DFT (LDA) gives neutral B in an interstitial position in trigonal HfZrTiN₃ (#156) (periodic cell with 24 atoms) a D(E) averaged from about 0.4 eV below to about 0.4 eV above E_F of 0.335 states/eV per atom.
HSE06@PBE gives a sheet of orthorhombic MgSn₅O₆ (#25) (2-layer) a calculated bandgap of 1.63 eV.
DFT (PBE) gives monoclinic Ca₂Mg₄AsN₃ (#8) an average distance d_avg from N to the 4 nearest atoms of 2.229 Å and an average distance d_avg from As to the 4 nearest atoms of 2.582 Å.
MACE-MPA-0 (machine-learned potential) gives Nb2AlC MAX phase (P63/mmc) an average volume per atom of 14.8 Å³/atom.
DFT (LDA) gives a neutral Al antisite on the P site (3-fold site) in trigonal Al₅BN₄P₂ (#156) (periodic cell with 36 atoms) an average nearest-neighbor outward relaxation at the defect site of 0.097 Å and a max. displacement of host atoms of 0.226 Å.
PET-MAD-S 1.6+D3(BJ) (machine-learned potential) predicts that a (112̄0)-oriented surface of trigonal Sc₂CSe (#156) (3.8 Å thick layer) has a surface energy σ of 0.40 J/m².
DFT (PBE) gives a (1 0 0)-oriented surface of orthorhombic MgNi₂AgGe₂ (#31) (6.1 Å thick layer) a calculated bandgap of 0.00 eV.
PBE0@PBE predicts that monoclinic ordered Ga₀.₅Al₁.₅BN₃ (#8) has a calculated largest E_g near the Fermi energy of 6.078 eV and a calculated energy separation between the highest filled and lowest empty states of 6.078 eV.
r2SCAN+SOC predicts that a (101̄0)-oriented surface of hexagonal LiPt₂Sn (#194) (7.8 Å thick layer) (remark: doubtful: it includes the strain energy of another functional's geometry) has a surface energy σ of 1.25 J/m².
HSE06@PBE gives rock-salt cesium chloride a calculated largest E_g near the Fermi energy of 6.169 eV and a calculated energy separation between the highest filled and lowest empty states of 6.169 eV. Experimentally, CsCl (Pm-3m) has a band gap of 8.3 eV.
HSE06@PBE predicts that a sheet of SnSeS has a calculated bandgap of 1.82 eV.
DFT (r2SCAN) predicts that a (0 0 1)-oriented surface of tetragonal Ti₂VN₃ (#139) (18.8 Å thick layer) has a surface energy σ of 1.18 J/m².
DFT (PBE) gives orthorhombic Hf₃Nb₅C₅N₃ (#38) an average volume per atom of 11.5 Å³/atom.
DFT (PBE) gives the (10-10) surface of Mn3Ni6InGa2 (P-3m1) (3.6 Å film) an average nearest-neighbor distance of 2.387 Å, a slab thickness between the outermost nuclei of 2.593 Å and a shortest interatomic contact of 2.308 Å.
DFT (PBEsol) gives a neutral Sb monovacancy (site 2 of 2) in tetragonal ordered AlAs₀.₂₅Sb₀.₇₅ (#121) (relative to the pure elements, supercell of 32 atoms) a formation energy of 3.36 eV.
DFT (r2SCAN) predicts that a neutral Cs monovacancy in tetragonal cesium superoxide (#139) (24-atom supercell at -2% equibiaxial strain parallel to (001), Cs-rich growth conditions) has a formation energy of 3.96 eV.
GFN1-xTB (tight binding) predicts that CuAu-ordered In₀.₅Ga₀.₅P has a transverse acoustic velocity v_T in polycrystalline form of 2.704 km/s and an elastic-constant Debye temperature T_D of 311.9 K.
DFT (LDA) gives NaAlSi (P4/nmm) a calculated bandgap of 0.00 eV. Experimentally, it has a band gap of 0 eV (a metal, no gap).
DFT (PBEsol) gives a neutral Nb monovacancy in trigonal lithium niobate (periodic cell with 40 atoms) an average nearest-neighbor outward relaxation at the defect site of 0.311 Å and a max. displacement of host atoms of 0.638 Å.
DFT (PBEsol) gives a Nb atom occupying a Zr lattice site (site 1 of 2) in monoclinic ordered Hf₀.₂₅Zr₀.₅Ti₀.₂₅Si (#6) (x_Nb = 25%) a D(E) averaged from about 0.4 eV below to about 0.4 eV above E_F of 0.376 states/eV per atom.
PW91 predicts that a Cd atom occupying a Sn lattice site in cubic La₃Sn (#221) (on 1 of 8 sublattice sites) has a D(E) averaged from about 0.4 eV below to about 0.4 eV above E_F of 1.244 states/eV per atom.
PBE+D3(BJ) predicts that As substituting for S in Pt2SSeTe2 (Pm) (25% As) has a D(E) averaged from about 0.4 eV below to about 0.4 eV above E_F of 0.297 states/eV per atom.
vdW-DF2 gives a sheet of rhombohedral tantalum disulfide (#166) (1L) a WF of 5.47 eV. Experiment gives TaS2 (P63/mmc) a work function of 5.6 eV.
DFT (r2SCAN) predicts that Cd substituting for Ag in Cu3AgI4 (P-43m) (1 in 4) has a calculated largest E_g near the Fermi energy of 0.948 eV and a calculated energy separation between the highest filled and lowest empty states of 0.023 eV.
DFT (LDA) gives a (112̄0)-oriented surface of trigonal ordered In₀.₅Ga₀.₅As (#156) (4.1 Å thick layer) (remark: doubtful: it includes the strain energy of another functional's geometry) a surface energy σ of 0.53 J/m².
DFT (LDA) predicts that rock-salt ScN (Fm-3m) has a D(E) averaged from about 0.4 eV below to about 0.4 eV above E_F of 0.041 states/eV per atom.
DFT (PBE) gives a Sc atom occupying a Nb lattice site in tetragonal NbZrO₄ (#115) ((001)-oriented, in-plane biaxial strain of -2.4%, 1 of 4 sites doped) (remark: doubtful) a D(E) averaged from about 0.4 eV below to about 0.4 eV above E_F of 0.337 states/eV per atom.
DFT (PBE) predicts that a S atom occupying an As lattice site in rhombohedral Zr₂Fe₂AsI (#160) (on 1 of 4 sublattice sites) has a length of lattice vector a of 4.218 Å, a unit-cell edge length c of 20.88 Å, an average of the 10 shortest interatomic distances from the doping site of 2.760 Å and a ΔV_atom/V_atom of 0.038 %.
DFT (r2SCAN) predicts that Sn substituting for V in Hf2TiVN4 (P2/m) (1 in 4) (remark: doubtful: it includes the strain energy of another functional's geometry) has a substitution energy of 5.86 eV.
DFT (r2SCAN) predicts that N substituting for O (next to 1 Hf and 2 Zr) in HfZr2TiO8 (C222) (12.5% N) has a length of lattice vector a of 5.613 Å, a lattice constant b of 10.40 Å, a unit-cell edge length c of 5.638 Å, an average of the 3 shortest interatomic distances from the doping site of 2.133 Å and a ΔV_atom/V_atom of 1.601 %.
DFT (r2SCAN) predicts that tetragonal HfSnGe₂O₈ (#82) (remark: doubtful) has a hole conductivity effective mass (directional harmonic mean) of 1.303 m0.
DFT (PBEsol) predicts that orthorhombic PtPdGe₂ (#31) has a D(E) averaged from about 0.2 eV below to about 0.2 eV above E_F of 0.254 states/eV per atom.